Al2PAs (space group No. 160) was studied in DFT (r2SCAN), where its electron effective mass equals 0.33 electron masses.
Within DFT (PBEsol), CrLiKCl6 (space group No. 216) is found to have a magnetic moment of 0.22 μB per atom.
Nb2MoN3 (space group No. 164) was studied in DFT (PBEsol), where its density of states within about 0.2 eV of the Fermi level equals 0.544 states/eV per atom.
Within DFT (LDA), AlCo2W (space group No. 225) ((001)-layered antiferromagnetic order) is found to have a density of states within about 0.4 eV of the Fermi level of 1.096 states/eV per atom and a largest spin moment on one atom of 0.166 μB.
B4AlNAs4 (space group No. 160) was studied in GFN1-xTB (tight binding), where its hole mass (harmonic mean over directions) equals 0.318 m_e, its shear modulus (Hill average) equals 103.0 GPa, its Young's modulus (Hill average) equals 249.7 GPa, its elastic constant C11 equals 315.5 GPa and its elastic constant C12 equals 69.27 GPa.
CdI2-type stannic selenide ((0001) in-plane biaxial strain of -2%) was studied in LDA+SOC, where its theoretical band gap equals 0.26 eV. As measured, unstrained SnSe2 (P-3m1) has an optical gap of 1.21 eV (300 K, piezoreflectance).
Cu6B2C3O3 (space group No. 25) was studied in MACE-MPA-0 (machine-learned potential), where its lowest optical phonon at the zone centre (negative if imaginary) equals -168.7 cm⁻¹.
Within DFT (r2SCAN), AuLiCl2 (space group No. 166) is found to have an electron effective mass of 0.38 electron masses.
Within revTPSS, B2 NiGa (space group Pm-3m) is found to have a volume of 11.8 Å³ per atom. In the lab, NiGa (Pm-3m) shows a volume of 12.02 Å³/atom (diffraction).
Within DFT (PBEsol), a nanosheet of SnHfS2Se2 (uniaxially strained in-plane by +3%, normal to a shortest lattice vector) is found to have an energy relative to the unstrained cell of 5.937 meV/atom and a uniaxial stress, positive in tension of 1.487 N/m.
Within DFT (PBE), SnMgGe2N4 (space group Cm) (remark: doubtful: it includes the strain energy of another functional's geometry) is found to have a formation energy of 0.04 eV per atom.
B2 AgSc was studied in DFT (r2SCAN), where its density of states within about 0.2 eV of the Fermi level equals 0.704 states/eV per atom and its mean Fermi velocity equals 5.289 10⁵ m/s.
BiFeO3 (space group R3c) was studied in DFT (PBE) (remark: not the ground state), where its magnetic moment equals 0.80 μB per atom. In the lab, BiFeO3 (perovskite) shows a saturation moment per atom of 0.01 μB (in a saturating field, 5 K, weak ferromagnetism of canted antiferromagnet, epitaxial film, SQUID magnetometry).
Rb3NaH4 (space group No. 42) was studied in DFT (PBE), where its volume equals 24.9 Å³ per atom.
Within GLLB-SC, wurtzite cadmium(II) selenide (space group No. 186) (pressure: 2 GPa) is found to have an electron effective mass of 0.10 electron masses. As measured, CdSe (wurtzite, P63mc) at ambient pressure has an electron mass of 0.13 m_e (300 K).
orthorhombic calcium titanium trioxide (under uniaxial strain of -1% in the [001] direction) was studied in r2SCAN0, where its theoretical band gap equals 4.96 eV. Experimentally, unstrained CaTiO3 (Pnma) has a band gap of 3.5 eV (approximate value).
Within DFT (PBE), Pt2Ru2GeSi3 (space group Pm) (-3% biaxial strain in the (001) plane) (remark: doubtful: the gap is so narrow that the bands may be crossed or inverted) is found to have a theoretical smallest direct gap of 0.090 eV.
Nb2ScAsS4 (space group No. 164) was studied in DFT (PBE), where its volume equals 19.8 Å³ per atom.
calcite-type iron(II) carbonate ((0001) in-plane biaxial strain of +1.6%) was studied in DFT (PBE), where its volume equals 9.9 Å³ per atom. In the lab, unstrained FeCO3 (R-3c) shows a volume of 9.77 Å³/atom (diffraction).
Ni4GeSi3 (space group No. 146) ((0001) in-plane biaxial strain of +0.5%) was studied in DFT (PBEsol), where its volume equals 11.6 Å³ per atom.
Within PET-MAD-S 1.6 (machine-learned potential), orthorhombic iron disulphide is found to have a volume of 13.5 Å³ per atom. Measurements on it find a volume of 13.61 Å³/atom (diffraction).
Ti2SiGe (space group No. 47) (strained +3% in shear between [010] and [001]) was studied in PBE+SOC, where its theoretical band gap equals 0.00 eV.
Within DFT (PBEsol), W2MoN3 (space group Imm2) is found to have a volume of 10.0 Å³ per atom.
A nanosheet of cobalt dichloride (uniaxially strained by +4% along a shortest lattice vector, transverse dimensions unchanged) was studied in DFT (r2SCAN), where its ionization energy equals 7.07 eV.